First-principles data

DFT (PBE) run on Ti2GaP3 [P-6m2] (remark: doubtful: it includes the strain energy of another functional's geometry) finished: formation energy per atom = -0.63 eV atom⁻¹
WC run on Na2SiO3 [Cmc21], +1% biaxial strain in the (010) plane finished: mean atomic volume = 13.1 Å^3/atom [experimental value: unstrained Na2SiO3 (Cmc21): volume 12.58 Å³/atom (diffraction)]